DFT results

With LDA, we obtain for the (11-20) facet of potassium yttrium tetrafluoride in R-3m (8.1 Å slab) a computed E_g of 6.56 eV.

With HSE06@PBE, we obtain for a two-dimensional structure of ordered WS0.25Se1.75 in Cm (1 monolayer) a computed E_g of 2.05 eV.

With r²SCAN, we obtain for ordered HgS0.6Te0.4 in R3m a computed E_g of 0.00 eV.

Calculations on a two-dimensional structure of ordered Cd0.5Mg0.5Cl2 with LDA yield a computed E_g of 3.92 eV.

Calculations on Ga3AlN2AsP in Cm with GGA-PBEsol yield a computed E_g of 0.00 eV.

Calculations on the (010) facet of ordered Ga0.25Al0.75P0.25As0.75 in Cm (4.0 Å slab) with PBEsol+D3(BJ) yield a computed E_g of 1.94 eV.

With HSE, we obtain for HgNiRb3KO4 in Amm2 a computed E_g of 3.77 eV.

Calculations on the (10-11) facet of lithium orthotellurate in R-3 (10.0 Å slab) with GGA-PBE yield a computed E_g of 2.72 eV.

With optB88-vdW, we obtain for HfZrW4 in F-43m a computed E_g of 0.00 eV.

Calculations on Ge2Sc2Te5 in Cm with HSE yield a computed E_g of 1.34 eV.

Calculations on the (010) facet of Ga3PAs2 in Imm2 (5.9 Å slab) with HSE06@PBE yield a computed E_g of 0.91 eV.

As measured, bulk NbC (phase not stated) has a band gap of 0 eV (a metal, no gap). Calculations on the (0001) surface of NbC in P63/mmc (4.4 Å film) with revPBE yield a computed E_g of 0.00 eV.

With LDA, we obtain for Ga5N2P2As in R3m a computed E_g of 0.00 eV.

With PBE+D3, we obtain for Ag3Br2I in I4/mmm a computed E_g of 0.87 eV.

Calculations on rhombohedral BiAlO3 in R3c with HSE yield a computed E_g of 4.09 eV.

Calculations on the (010) facet of Al5In in C2/m (9.1 Å slab) with LDA yield a computed E_g of 0.00 eV.

Calculations on a two-dimensional structure of ZrHf2SeS5 with HSE yield a computed E_g of 1.81 eV.

With HSE06@PBE, we obtain for ordered SnPtS1.5Se2.5 in Pm a computed E_g of 0.86 eV.

With PBEsol+D3, we obtain for the (11-20) facet of Zn2CdSSe2 in P3m1 (8.1 Å slab) a computed E_g of 2.08 eV.

In the lab, bulk KSbS2 (C2/c) shows a band gap of 1.67 eV (polycrystal, 300 K, database entry flagged as not calculated). Calculations on the (001) facet of KSbS2 in C2/c (5.8 Å slab) with r²SCAN yield a computed E_g of 1.70 eV.

In the lab, WTe2 (6-layer polytype, Pmn21) shows a band gap of 0.03 eV (film, doped, 2 layers, 10 K, ARPES). Calculations on a two-dimensional structure of 2H-tungsten ditelluride (layer count 4) with LDA yield a computed E_g of 0.77 eV.

Measurements on bulk KI (rocksalt, Fm-3m) find a band gap of 6.3 eV (80 K, direct, Γ15(3/2)-Γ1 interband threshold, optical absorption). With HSE06@PBE, we obtain for the (001) facet of B1 potassium iodide (10.5 Å slab) a computed E_g of 4.94 eV.

With GGA-PBEsol, we obtain for the (001) facet of orthorhombic barium iodide (21.1 Å slab) a computed E_g of 3.21 eV.

With HSE06@PBE, we obtain for the (11-20) facet of ordered Cd0.5Zn0.5Se0.5Te0.5 in R3m (8.6 Å slab) a computed E_g of 2.24 eV.

As measured, bulk Sb2Se3 (Pnma) has a band gap of 1.2 eV (300 K). With RPBE+D3, we obtain for a sheet of Sb2Se3 in Pnma (1 layer) a computed E_g of 0.90 eV.

Calculations on MoTaS4 in Pm with PW91 yield a computed E_g of 0.00 eV.

Experimentally, bulk In3PAs2 (alloy, F-43m) has a band gap of 0.7 eV (0 K, transmission edge and photoluminescence). With r²SCAN, we obtain for the (100) facet of In3PAs2 in I-4m2 (4.3 Å slab) a computed E_g of 1.81 eV.

With SCAN, we obtain for Mo3ReSb2S4 in Pm a computed E_g of 0.00 eV.

Calculations on AlGa3P2As2 in R3m with GW (G0W0@PBE) yield a computed E_g of 1.73 eV.

Experimentally, BaZrO3 (Pm-3m) has a band gap of 5.02 eV (powder, diffuse reflectance). Calculations on barium zirconate in I4/mcm with r2SCAN+rVV10 yield a computed E_g of 3.74 eV.

Calculations on RuCoIr2Si8 in Cmmm with revPBE yield a computed E_g of 0.00 eV.

Calculations on the (11-20) facet of ordered AlP0.5As0.5 in R3m (9.9 Å slab) with PW91 yield a computed E_g of 0.86 eV.